1. LiLa2AuO2Se2 (P-4m2): vdW-DF-C09 bulk modulus 75 GPa
2. HfNbSi2C4 (P3m1): vdW-DF-cx formation energy -0.03 eV/atom
3. Ni2 Pd1 Tl1 (#123): rMS-RPBEl net magnetic moment 0.23 μB/atom
4. silicon phosphide (#12), ε_[010] = +3%, uniaxial: HSE06+D3(BJ) volume 19.2 Å³/atom; vs expt.: unstrained SiP (Cmc21): volume 20.64 Å³/atom (293 K, diffraction)
5. Hf1 K2 Mg1 Te4 (#121): vdW-DF2 formation energy -1.03 eV/atom
6. Rh1 Ru1 Sc1 Zr1 (#216): RPA@r2SCAN formation energy -0.83 eV/atom
7. Mg3 S2 Se2 Zn1 (#5): GGA-PBEsol mean electronic relative permittivity 4.944, long-wavelength refractive index (mean over directions) 2.223
8. Al1 H6 Ti1 (#148): r²SCAN (remark: doubtful: it relaxed to a cell whose proportions differ from the given one's by over 8%) elastic constant C33 129.6 GPa, elastic constant C44 43.33 GPa, Poisson's ratio (Hill average) 0.227, longitudinal speed of sound in a polycrystal 5.816 km/s, transverse speed of sound in a polycrystal 3.455 km/s, elastic Debye temperature 564.5 K
9. Ba3 Y1 (#187): vdW-DF3-opt1 formation energy 0.15 eV/atom
10. Al3 As2 Ga1 Sb2 (#8): GGA-PBEsol mean electron effective mass 0.09 m_e
11. Ti3GeN2 (P63/mmc): PET-MAD-S 1.6 (machine-learned potential) (remark: without LO-TO splitting) highest zone-center phonon frequency 556 cm-1
12. S1 Sc2 Se1 (#194): HSE06 density of states within about 0.2 eV of the Fermi level 0.241 states/eV per atom
13. Br1 Cl3 I8 (#1), (100) biaxial strain, ε = -1.5%: rVV10 energy relative to the unstrained cell 1.075 meV/atom, mean in-plane stress, positive in tension -0.308 GPa
14. CuAg (P-3m1): optPBE-vdW bulk modulus 101 GPa
15. Ag1 Li2 O4 P1 (#121): GGA-PBEsol bulk modulus 78 GPa
16. Ca2 Mo1 O5 (#5), under an applied pressure of 9 GPa: PET-OMAD-S (machine-learned potential) (remark: without LO-TO splitting) highest zone-center phonon frequency 815 cm-1